CdSb [Fm-3m]; r2SCAN; atomic volume: 26.7 Å^3/atom; vs measured: CdSb (Pbca): volume 28.46 Å³/atom (diffraction)
Ti3Co3GeSi2 [#189], under an applied pressure of 12 GPa; PBEsol; atomic volume: 12.2 Å^3/atom
Na3OCl [Pm-3m], +1% biaxial strain in the (111) plane; PBEsol+D3(BJ); atomic volume: 17.4 Å^3/atom; vs measured: unstrained Na3OCl (Pm-3m): volume 18.18 Å³/atom (diffraction)
FePSe3 [#148]; r2SCAN+rVV10; atomic volume: 20.0 Å^3/atom; vs measured: FePSe3 (R3): volume 22.43 Å³/atom (diffraction)
defect chalcopyrite CdGa2Se4 [#82]; r2SCAN; atomic volume: 26.1 Å^3/atom; vs measured: volume 25.28 Å³/atom (diffraction)
AlAsO4 [#82]; MACE-MPA-0 (machine-learned potential); atomic volume: 17.6 Å^3/atom; vs measured: AlAsO4 (P3121): volume 13.61 Å³/atom (173 K, diffraction)
ordered TiGa0.5Al0.5 [#123], (001) in-plane biaxial strain of +1.5%; MACE-MPA-0 (machine-learned potential); atomic volume: 16.1 Å^3/atom
HfSSe [#156]; rev-vdW-DF2; atomic volume: 23.6 Å^3/atom
MoSiC2 [#156], (0001) in-plane biaxial strain of -1.5%; PBE; atomic volume: 11.4 Å^3/atom
Sn2Ge3SiN8 [#8], under uniaxial strain of +1.2% in the [001] direction; PBEsol; atomic volume: 10.8 Å^3/atom
Ta3Ru8Al [#160]; PBEsol; atomic volume: 15.0 Å^3/atom
CdMg2ZnO4 [#38], (001) in-plane biaxial strain of +1.2%; PET-OMAD-S (machine-learned potential); atomic volume: 13.6 Å^3/atom
rhombohedral Sb [#166]; SevenNet-l3i5 (machine-learned potential); atomic volume: 32.1 Å^3/atom; vs measured: volume 29.99 Å³/atom (78 K, diffraction)
ThCu4Al8 [#139]; PET-OMat-S (machine-learned potential); atomic volume: 15.7 Å^3/atom
zinc-blende AlP [F-43m]; GFN1-xTB (tight binding); atomic volume: 21.5 Å^3/atom
Ta3SeI7 [#186], under an applied pressure of 2 GPa; PBE+D3(BJ); atomic volume: 28.4 Å^3/atom
ZrNb2Mo3N6 [P3m1]; r2SCAN; atomic volume: 10.6 Å^3/atom
TiSiC2 [#156], (0001) in-plane biaxial strain of +1.2%; PET-OMAD-S+D3(BJ) (machine-learned potential); atomic volume: 11.6 Å^3/atom
full-Heusler LiIrGa2; BLYP; atomic volume: 15.1 Å^3/atom; vs measured: volume 13.53 Å³/atom (diffraction)
HfTiW2Mo2 [#44], (001) in-plane biaxial strain of +2%; SevenNet-l3i5 (machine-learned potential); atomic volume: 18.1 Å^3/atom
Dy2Co12P7 [#174]; PBE; atomic volume: 12.0 Å^3/atom
ordered MoSe0.5Te1.5 [#156]; PET-MAD-S 1.6+D3(BJ) (machine-learned potential); atomic volume: 24.2 Å^3/atom
In2Ga2SSe3 [#156]; PET-OMat-S+D3(BJ) (machine-learned potential); atomic volume: 26.1 Å^3/atom
FeCoNi [#156], under uniaxial strain of -2% in the [0001] direction; PBEsol; atomic volume: 10.5 Å^3/atom